Calculated properties

Task: estimate the DFT (LDA) result for Cu2ZnSnO4 (P-3m1).
Answer: density of electronic states g(E) within roughly 0.2 eV on either side of the Fermi level 0.563 states/eV per atom

Task: estimate the DFT-PBE result for TiMoPt₂Ni₂ (C2/m) ((001)-plane biaxial strain: -1%).
Answer: calculated energy band gap 0.00 eV

Task: estimate the DFT-PBEsol result for iron(II) sulfide (P6₃/mmc).
Answer: volume 11.7 A^3/atom
In the lab, FeS (P-62c) shows a volume of 15.11 Å³/atom (diffraction).

Q: What does DFT-PBE give for zinc silicon nitride (P2₁/c) ((001)-plane biaxial strain: -1%)?
A: The first-shell Zn bond distance (max.) is 2.108 Å and the (001) out-of-plane strain is 0.641 %.

Task: estimate the DFT-PBEsol result for Tl2CdGeTe4 (I-42m) (+2% uniaxial strain along [001], other dimensions held) (remark: without LO-TO splitting).
Answer: highest-frequency Γ mode without LO–TO splitting 213 cm^-1

Q: What does HSE06@PBE give for In₂GaAlS₆ (R3) (2 GPa)?
A: The calculated energy band gap is 1.76 eV.

Task: estimate the DFT (LDA) result for InGaSeTe (R3m).
Answer: minimum optical phonon frequency ω_min at the Γ point (imaginary modes negative) 41.72 cm^-1

Q: What does TASK give for HfZrSe₄ (P4̄m2) (3 GPa)?
A: The calculated minimum direct band gap is 1.338 eV.

Q: What does DFT-PBE give for beta-silicon nitride (+1% axial strain in the [0001] direction)?
A: The total (electronic + ionic) dielectric constant is 8.2.
In the lab, unstrained Si3N4 (P63/m) shows a static permittivity of 7.9 (ceramic, hot-pressed, at 10 GHz).

Q: What does GFN1-xTB (tight binding) give for CdZnGa₄O₈ (F4̄3m)?
A: The bulk modulus is 87 GPa.

Q: What does WC give for an ultrathin sheet of HfTiSe₃Te (remark: doubtful: it includes the strain energy of another functional's geometry)?
A: The ΔE_f is -1.08 eV/atom.

Q: What does DFT-PBE give for MnGa₄ (Im3̄m) (-3% uniaxial deformation along [110], cell otherwise fixed)?
A: The mean NN distance is 2.403 Å, the shortest Ga nearest-neighbour distance is 2.383 Å and the first-shell Ga bond distance (max.) is 2.432 Å.

Task: estimate the DFT-PBE result for Cu₃S₂Se (P3m1).
Answer: theoretical density 4.943 g/cm^3, mean NN distance 2.279 Å, lattice constant a 3.712 Å, cell parameter along the c axis 18.79 Å and Cu-site bond length averaged over the 4 nearest neighbours 2.302 Å

Task: estimate the DFT (r2SCAN) result for NaLiLa₂Hf₄O₁₂ (P1).
Answer: lattice constant a 5.635 Å, lattice parameter b 5.714 Å, cell parameter along the c axis 8.076 Å, theoretical density 7.752 g/cm^3 and mean NN distance 2.112 Å

Q: What does PET-OMat-S (machine-learned potential) give for Hf3SnS8 (P-4m2)?
A: The ΔE_f is -1.03 eV/atom.

Q: What does DFT-PBE give for GaNbC₂ (R3m)?
A: The conduction-band effective mass is 0.34 mₑ.

Task: estimate the DFT-PBE result for beta-lithium phosphate ((100)-plane biaxial strain: -1.5%).
Answer: strain energy per atom 2.210 meV atom⁻¹ and mean in-plane normal stress in the tension-positive convention -2.004 GPa

Q: What does DFT-PBE give for wurtzite GaN (P63mc)?
A: The calculated minimum direct band gap is 1.732 eV.
When GaN (P63mc) is measured, the band gap is 3.42 eV (wurtzite, 300 K).

Task: estimate the PET-OMAD-S (machine-learned potential) result for Cs₂TlPb₃I₉ (P3̄m1).
Answer: ΔE_f -0.95 eV/atom

Task: estimate the DFT-PBE result for K2ClBr (R-3m) (+3% uniaxial strain along [11-20]).
Answer: strain energy per atom 1.286 meV atom⁻¹ and uniaxial tensile stress (negative in compression) 0.527 GPa

Q: What does PET-OMat-S (machine-learned potential) give for h-magnesium oxide (-2.4% equibiaxial strain in (112̄0), other strain components zero)?
A: The minimum optical phonon frequency ω_min at the Γ point (imaginary modes negative) is 289.4 cm^-1.

Task: estimate the MACE-MPA-0 (machine-learned potential) result for Ga₄Al₂P₅Sb (Cm).
Answer: isotropic shear modulus μ (Hill approximation) 38.97 GPa and E_Hill 100.3 GPa

Task: estimate the DFT-PBEsol result for Cs₄LiAgV₂O₈ (Cm) (-1.5% axial strain in the [100] direction).
Answer: lattice constant a 12.18 Å, lattice parameter b 6.030 Å, cell parameter along the c axis 8.372 Å, theoretical density 4.732 g/cm^3, mean NN distance 2.085 Å and shortest Li nearest-neighbour distance 1.932 Å

Q: What does SevenNet-l3i5 (machine-learned potential) give for Li₂MnN₂ (P3̄m1) (remark: without LO-TO splitting)?
A: The highest-frequency Γ mode without LO–TO splitting is 633 cm^-1.